Calculations on C4Cl3CoO4Si in R3 (at 1.5 GPa) with HSE06+D3 yield a calculated band gap of 5.35 eV.
Calculations on B2 RhTi in Pm-3m with PBEsol+DMFT yield a calculated band gap of 0.00 eV. Measurements on RhTi (phase not stated) find a band gap of 0 eV (a metal, no gap).
Calculations on molybdenum mononitride in P6_3/mmc (+0.8% uniaxial strain along [1-100]) with r²SCAN yield a calculated band gap of 0.00 eV. Measurements on unstrained MoN (hexagonal, ordered, P63mc) find a band gap of 0 eV (a metal, no gap).
Calculations on SrPb5Se6 in C2/m (on the lattice of SrCa5Se6) with HSE06 yield a calculated band gap of 1.15 eV.
Calculations on V2Au3Zn in P4/mmm with SOGGA11 (remark: not the ground state; doubtful) yield a calculated band gap of 0.00 eV.
With PBEsol+DMFT, we obtain for TaMnGa in I4mm a calculated band gap of 0.00 eV.
Calculations on hcp krypton in P6_3/mmc (at 1.5 GPa) with LDA+SOC yield a calculated band gap of 6.59 eV. Experiment gives Kr (solid, Fm-3m) at ambient pressure a band gap of 11.7 eV.
With LDA+SOC, we obtain for zincblende mercury sulfide (remark: doubtful: so small a gap may close between the k-points) a calculated band gap of 0.05 eV. Experimentally, HgS (F-43m) has an optical gap of 0.54 eV (film, absorption edge from transmission and reflection).
Calculations on C2H6Cl5SeTa in Cmc2_1 (+2% biaxial strain in the (001) plane) with SG4 yield a calculated band gap of 2.31 eV.
Calculations on W2VS3Se3 in Cm with mBEEF yield a calculated band gap of 0.00 eV.
Calculations on GaTlBi2 in Ama2 with r²SCAN yield a calculated band gap of 0.00 eV.
With HSE06, we obtain for Mg2Ta2O7 in C2/m (-1% uniaxial strain along [100]) a calculated band gap of 5.43 eV.